Calculated properties

Zn4InP5 [Pm] by r2SCAN+rVV10 -> enthalpy of formation -0.24 eV atom⁻¹
CuIn3Pt4 [Pbam], spin-restricted by r2SCAN+rVV10 -> V/N 16.6 Å3/atom
H2Mn8Ti7Zn [Cmmm], double counting: fixed, bands: r2scan, kelvin: 600 by r2SCAN+DMFT at 600 K with a fixed double counting, paramagnetic -> paramagnetic DMFT band gap 0.0 eV, maximum persistent local moment μ_loc (one Cartesian component, paramagnetic DMFT) 0.87 μB, largest instantaneous local magnetic moment along one axis from DMFT 2.14 μB
CuS4SbTi [P3m1] by r2SCAN+rVV10 -> crystallographic density D_x 4.32 g/cm^3, energy relative to the most stable decomposition products 90 meV per atom, cohesive energy 4.21 eV atom⁻¹, Fermi-level density of states 0.41 per eV per atom
Fe2GeO5 [C2/c] by DFT (r2SCAN) -> rigidity modulus 90 GPa, modulus of elasticity 236 GPa
Ca4NiO5 [Imm2] by r2SCAN+U -> enthalpy of formation -2.82 eV atom⁻¹
CdF2ORb2 [Immm], (013) surface by DFT (r2SCAN) -> E_surf 0.29 J m-2
CoInTeO5 [P21] by r2SCAN+U+rVV10 -> crystallographic density D_x 6.72 g/cm^3, energy relative to the most stable decomposition products 66 meV per atom
MgAl2O4 [R-3m] by DFT (r2SCAN) -> magnetic moment 0.00 μ_B/atom
CrS3Sm [Pnma] by DFT (r2SCAN) -> enthalpy of formation -1.73 eV atom⁻¹
As3CrFe3 [Cmcm] by r2SCAN+rVV10 (remark: the magnetic order is undecided) -> maximum magnetic moment on an individual atom 2.96 μB, volume magnetization μ_0M 1.22 T, Fermi-level spin polarization magnitude 4 %, energy gain of the FM state over the most stable alternative spin configuration 3 meV per magnetic atom
Ga2GeSb [I-42d] by DFT (r2SCAN) -> crystallographic density D_x 5.37 g/cm^3, energy relative to the most stable decomposition products 86 meV per atom, cohesive energy 3.05 eV atom⁻¹, Fermi-level density of states 0.49 per eV per atom
Ti2AsF [P4bm] by r2SCAN+rVV10 -> enthalpy of formation -1.75 eV atom⁻¹
NO2Ta2 [P6_3/m] by DFT (r2SCAN) -> V/N 11.6 Å3/atom
CoGe4Mn3 [R3] by DFT (r2SCAN) -> calculated band gap 0.00 eV
Pd5TeV [P4/mmm] by DFT (r2SCAN) -> V/N 16.9 Å3/atom
LiAsSe2 [Cc] by DFT (r2SCAN) -> lowest direct bandgap of the r²SCAN bands used as model input 0.95 eV; vs experiment: band gap = 1.06 eV (powder)
Fe4GaPt3 [I4/mmm], (100) surface by DFT (r2SCAN) -> WF 4.39 eV
Al2NbTe6V [P1] by r2SCAN+rVV10 -> V/N 28.8 Å3/atom
H18Mg3W2 [R-3c] by r2SCANh -> H2 release energy 0.16 eV per molecule, first-step weight loss due to H2 release 2.64 %
Ca4ScAsS4 [P4/nmm] by DFT (r2SCAN) -> magnetic moment 0.00 μ_B/atom
PtB [P63/mmc] by DFT (PBEsol) -> crystallographic density D_x 15.77 g/cm^3, energy relative to the most stable decomposition products 239 meV per atom, Fermi-level density of states 0.49 per eV per atom; vs experiment: density = 17.253 g/cm³ (X-ray)
ZnInSbTe [R3m] by r2SCAN+rVV10 -> enthalpy of formation -0.26 eV atom⁻¹
Ge2MoN4 [P6_3/mmc] by DFT (r2SCAN) -> crystallographic density D_x 6.15 g/cm^3, cohesive energy 5.00 eV atom⁻¹